Calculated properties

* LiSnN (P63mc), cell parameters taken from LiGeN: vdW-DF-cx calculated Eg 0.51 eV
* NbNi (Cmcm): HSE06 hybrid DFT calculated Eg 0.00 eV
* Li6S2Se (I4/mmm): DFT-LDA calculated Eg 3.13 eV
* LiAg3I4 (I-42m): DD-RSH-CAM calculated Eg 4.12 eV
* W2Te3Se (Cm): HSE06 hybrid DFT calculated Eg 1.26 eV
* GaAsO3 (R3m): HSE06 hybrid DFT calculated Eg 4.32 eV
* MnCoSe2 (P-4m2): r2SCAN+rVV10 (remark: doubtful: it relaxed to a cell whose proportions differ from the given one's by over 8%) calculated Eg 0.00 eV
* Zr2HfN (P63/mmc), cell parameters taken from Zr2TiN: HSEsol calculated Eg 0.00 eV
* rhombohedral potassium metaniobate (R3m), uniaxially strained by +0.75% along [1-100]: HSEsol (remark: doubtful: the cells may differ in a second way, such as a distortion that only some of them made, so their differences needn't come from the stated change) calculated Eg 3.55 eV
* Sc2TiN2 (R-3m): HSE06 hybrid DFT calculated Eg 0.00 eV
* M'-type gadolinium orthotantalate, +1.5% shear deformation between [010] and [100]: HSE06 hybrid DFT calculated Eg 5.73 eV
* Pb2TiNbO6 (P4/mmm), under biaxial strain of +2% in the (001) plane, other dimensions fixed: HSE06 hybrid DFT calculated Eg 0.00 eV
* SrPtH2 (R-3m): AM05 calculated Eg 1.22 eV
* InGaN2 (P-4m2), -2% biaxial strain parallel to (100): HSE06 hybrid DFT calculated Eg 1.42 eV [experimental value: In0.5Ga0.5N (alloy, wurtzite, P63mc): band gap 1.75 eV (film, 295 K, optical absorption)]
* Na2HgBr3Cl (Cm): DFT (PBEsol) calculated Eg 1.77 eV
* Y3GaO6 (Cmc21), at 4 GPa: N12 calculated Eg 4.19 eV [experimental value: Y3GaO6 (Cmc21) at ambient pressure: band gap 5.49 eV (powder, UV-visible absorption)]